First-principles data

1. Pd-Ga-Al compound Pd2Ga2Al (P-3m1): LDA enthalpy of formation -0.66 eV atom⁻¹
2. Ni-In compound Ni3In (P63/mmc): LDA enthalpy of formation -0.12 eV atom⁻¹ [experiment: formation enthalpy = -46.93 kJ/mol (298.15 K, experimental value quoted from Schmid)]
3. Ca-Li-Au-Al compound CaLiAuAl (Cmc21): rev-vdW-DF2 (remark: doubtful: it includes the strain energy of another functional's geometry) enthalpy of formation -0.55 eV atom⁻¹
4. GaO (F-43m): PBEsol+D3 enthalpy of formation -1.11 eV atom⁻¹
5. Rb2AgRhH6 (P-3m1): HSE06 enthalpy of formation -0.32 eV atom⁻¹
6. Nb-Zr-W compound NbZrW (Imma): PET-MAD-S 1.6 (machine-learned potential) enthalpy of formation 0.36 eV atom⁻¹
7. titanium vanadium molybdenum carbide Ti4VMo3C4 (R3m): r²SCAN enthalpy of formation -0.49 eV atom⁻¹
8. Sb3S2 (I4/mmm): r2SCAN+rVV10 enthalpy of formation 0.14 eV atom⁻¹